VNbO4 [Cmmm], +2% biaxial strain in the (010) plane
functional: CHGNet 0.3.0 (machine-learned potential)
atomic volume: 12 A^3/atom

rock-salt SrO [Fm-3m]
functional: DFT (PBEsol)
atomic volume: 17 A^3/atom
measured: volume = 14.99 Å³/atom (diffraction)

GeSi7 [Amm2], +0.5% uniaxial strain along [001]
functional: DFT (PBEsol)
atomic volume: 20 A^3/atom

Pb2ZrSnO6 (lead zirconium tin oxide) [P4/mmm], under 2.5 GPa pressure
functional: PET-OMat-S (machine-learned potential)
atomic volume: 14 A^3/atom

Zn2SSe [R3m]
functional: SevenNet-0 (machine-learned potential)
atomic volume: 22 A^3/atom

CdZnTe2 [P3m1]
functional: SCAN
atomic volume: 31 A^3/atom

Cd2SbCl [R-3m]
functional: AM05
atomic volume: 26 A^3/atom

cubic BaZrO3 [Pm-3m]
functional: RPBE
atomic volume: 16 A^3/atom
measured: volume = 14.73 Å³/atom (diffraction)

Ta2VC3 (tantalum vanadium carbide) [Immm], +1.5% biaxial strain parallel to (100)
functional: PET-OMat-S (machine-learned potential)
atomic volume: 11 A^3/atom

GeZnO2 [P4mm]
functional: r2SCAN+rVV10
atomic volume: 14 A^3/atom

TiSiO4 [Cmmm]
functional: PW91
atomic volume: 9 A^3/atom

TaMo3S5Te3 [Pm], -2.4% biaxial strain parallel to (001)
functional: PBE+D3(BJ)
atomic volume: 19 A^3/atom

LiH (lithium hydride) [Fm-3m], uniaxially strained by +1.5% along [110]
functional: DFT (PBE)
atomic volume: 8 A^3/atom
measured: unstrained LiH (Fm-3m): volume = 8.45 Å³/atom (diffraction)

ordered Ge1.5Si1.5N4 [P-6], +1.5% biaxial strain parallel to (0001)
functional: PET-OMat-S+D3(BJ) (machine-learned potential)
atomic volume: 12 A^3/atom

W2Mo2S5Se3 [P3m1], +3.6% biaxial strain in the (0001) plane
functional: PET-MAD-S 1.6+D3(BJ) (machine-learned potential)
atomic volume: 20 A^3/atom

Ta [Im-3m]
functional: r2SCAN meta-GGA
atomic volume: 18 A^3/atom
measured: volume = 18.06 Å³/atom (diffraction)